DFT results

## BiVAl2O6 (R3, No. 146)
DFT-HSE06 results
calculated energy gap: 0.00 eV

## ScInAlN3 (Cm, No. 8), Cm order with 29% unlike pairs
HSEsol results
calculated energy gap: 2.83 eV

## HfSiO4 (P-4m2, No. 115), at 5 GPa
RPBE results
cell volume per atom: 10.3 A^3/atom
expt.: HfSiO4 (I41/amd) at ambient pressure: volume = 10.73 Å³/atom (diffraction)

## hexagonal GeO2, -1% biaxial strain in the (10-10) plane
DFT-PBE results
cell volume per atom: 14.2 A^3/atom
expt.: unstrained GeO2 (P3221): volume = 13.53 Å³/atom (diffraction)

## NiTe, sheet, +2.4% biaxial strain in its plane
RPBE results
work function φ: 4.34 eV

## Ti3VO8 (Cm)
DFT-PBEsol results
net spin moment: 0.08 μ_B/atom

## Ta3VS10 (Pmm2, No. 25), at 4 GPa
DFT-PBE results
longest center-to-vertex distance in the Ta coordination polyhedron: 2.615 Å
relative volume change: -4.366 %

## Sr2HfTiO6 (I4/m, No. 87)
DFT-PBEsol results
remark: doubtful
effective mass of electrons: 0.77 mₑ